How well do first-principles methods describe SnHPO3 (Cc)?

Volume: calculated: DFT (r2SCAN) 15.01 Å³/atom; rev-vdW-DF2 14.14 Å³/atom; r2SCAN+rVV10 13.96 Å³/atom | expt.: 14.62 Å³/atom (295 K, diffraction)